Computed values

(NH4)6Sb4(SO4)3F12 [P3] was studied in r2SCAN, where its static dielectric constant equals 9. As measured, (NH4)6Sb4(SO4)3F12 (P3) has a static permittivity of 7.6 (single crystal, along a, independent of temperature).

Within MACE-MPA-0 (a learned potential that was trained on PBE), at its own relaxed structure and not DFT's, epsilon-Cu3Sn [Cmcm] is found to have a volume of 14 Å³/atom. Experimentally, it has a volume of 14.29 Å³/atom (293 K, diffraction).

θ-CuAl2 [I4/mcm] was studied in PBEsol, Reuss's bound at 300 K, on the crystal relaxed again in that, where its bulk modulus equals 103 GPa. In the lab, it shows a bulk modulus of 117 GPa (powder, equation of state fit).

BaSn2S5 [Pccn] was studied in HSE06, where its volume equals 26 Å³/atom. As measured, BaSn2S5 (Pccn) has a volume of 25.21 Å³/atom (293 K, diffraction).

gamma′-tetrairon nitride was studied in r2SCAN+D4, where its net magnetic moment equals 2.2 μB/atom. As measured, Fe4N (Pm-3m) has a saturation moment per atom of 1.8 μB (γ', 0 K).

Within vdW-DF3-opt2, LaPt [Cmcm] is found to have a formation energy of -1.2 eV/atom. When it is measured, the formation enthalpy is -199 kJ/mol, or -1.03 eV/atom (298 K, high temperature calorimetry).

Within r2SCAN+U+rVV10, orthorhombic rubidium tetrachlorocuprate [No. 64] is found to have a net magnetic moment of 0.1 μB/atom.

Within rVV10, OsAl2 [I4/mmm] is found to have a lattice constant a of 3.199 Å and a lattice constant c of 8.367 Å. As measured, it has a = 3.162, c = 8.302 Å.

cubic magnesium germanide was studied in r2SCAN0, where its bulk modulus equals 58 GPa. In experiments on it, the bulk modulus is 54.6 GPa (single crystal, from measured single-crystal elastic constants).

α-iron tetraphosphide [No. 14] was studied in BLYP, where its computed least direct gap equals 0.86 eV. Experiment gives FeP4 (P21/c) a band gap of 0.32 eV (monoclinic, 300 K, thermal gap, twice the resistivity activation energy, resistivity vs temperature).

Within r2SCAN+D4, pyrite iron(II) disulfide [No. 205] is found to have a net magnetic moment of 0.0 μB/atom.

sylvanite (AgAuTe4) was studied in OFR2, where its volume equals 28 Å³/atom. Experiment gives it a volume of 27.81 Å³/atom (diffraction).

B11 TiAu [P4/nmm] was studied in PET-OMat (a learned potential that was trained on PBE), at its own relaxed structure and not DFT's, where its formation energy equals -0.5 eV/atom.

Within r2SCANh, cubic strontium nitrate [No. 205] is found to have a volume of 13 Å³/atom. As measured, it has a volume of 13.23 Å³/atom (diffraction).

hexagonal Zr5Ge3 [No. 193] was studied in PBE, where its lattice constant a equals 8.101 Å and its lattice constant c equals 5.627 Å. As measured, Zr5Ge3 (P63/mcm) has a = 7.99 Å (Mn5Si3 type, at 31.2% Ge).

full-Heusler Ni2TiSn was studied in PBE, where its formation energy equals -0.4 eV/atom. In the lab, it shows a formation enthalpy of -187 kJ/mol (298 K, direct reaction calorimetry).

tetragonal TlInSe2 [I4/mcm] was studied in PBE0, where its elastic constant C33 equals 78.6 GPa, its elastic constant C44 equals 9.9 GPa and its elastic constant C66 equals 10.1 GPa. Experimentally, it has a C33 of 83.54 GPa (single crystal, ultrasonic pulse-echo overlap), a C44 of 11.88 GPa (single crystal, ultrasonic pulse-echo overlap) and a C66 of 11.24 GPa (single crystal, ultrasonic pulse-echo overlap).

Within r2SCAN+D4, Ba2YInTe5 [Cmc21] is found to have a computed band gap of 1.1 eV. When it is measured, the band gap is 1.36 eV (powder, diffuse reflectance).

fcc gold was studied in PBEsol, where its volume equals 17 Å³/atom. Experimentally, it has a volume of 16.96 Å³/atom (diffraction).

CrOCl [Pmmn] was studied in r2SCAN+rVV10, where its cohesive energy equals 4.70 eV per atom.

antifluorite sodium sulphide [No. 225] was studied in PBE0, where its isotropic shear modulus equals 19.3 GPa, its isotropic Young's modulus equals 47.7 GPa, its isotropic Poisson's ratio equals 0.236, its elastic constant C11 equals 57.2 GPa, its elastic constant C12 equals 16.6 GPa and its elastic constant C13 equals 16.6 GPa. In experiments on Na2S (Fm-3m), the C11 is 81.4 GPa (antifluorite) and the C12 is 33.4 GPa (antifluorite).

Within MS2, vaesite (nickel disulfide) is found to have an elastic constant C33 of 195 GPa, an elastic constant C44 of 68.4 GPa and an elastic constant C66 of 68.4 GPa.

Within PBE0, MgAl2O4 spinel [Fd-3m] (remark: without LO-TO splitting) is found to have a highest zone-center phonon frequency of 774 cm-1. Experiment gives it a highest zone-centre phonon of 768 cm⁻¹ (cubic spinel, single crystal, confocal Raman).

Within BLYP, hcp terbium [No. 194] is found to have a bulk modulus of 38 GPa. As measured, it has a bulk modulus of 39.9 GPa.

cubic silicon hexaboride was studied in BEEF-vdW (remark: from a calculation that gave no moduli), where its elastic constant C11 equals 399 GPa, its elastic constant C12 equals 21.1 GPa, its elastic constant C13 equals 21.1 GPa, its elastic constant C33 equals 399 GPa, its elastic constant C44 equals -10.2 GPa and its elastic constant C66 equals -10.2 GPa.

rutile iron(II) fluoride was studied in rVV10 (remark: in its own antiferromagnetic order), where its net magnetic moment equals 0.0 μB/atom. When FeF2 (amorphous) is measured, the saturation moment per atom is 1.3 μB (film, approximate; saturated at high field, below 21 K, magnetization).

orthorhombic lanthanum gallate (at the r²SCAN equilibrium geometry) was studied in G0W0 from PBE, where its computed least direct gap equals 5.56 eV. As measured, it has a band gap of 4.4 eV.

Within PBE, defect stannite HgIn2Te4 is found to have a lattice constant a of 6.319 Å and a lattice constant c of 12.955 Å. Experimentally, it has a = 6.186, c = 12.37 Å (defect stannite).

C15 ErPt2 was studied in BEEF-vdW, where its volume equals 19 Å³/atom. When it is measured, the volume is 18.11 Å³/atom (diffraction).

Within LDA, orthorhombic LuNiC2 [No. 38] is found to have a volume of 11 Å³/atom.

orthorhombic CsGdHgSe3 [No. 63] was studied in r2SCAN+D4, where its formation energy equals -1.4 eV/atom.

Within revPBE, α-potassium hydrogen difluoride is found to have a volume of 16 Å³/atom. Measurements on KHF2 (I4/mcm) find a volume of 13.68 Å³/atom (diffraction).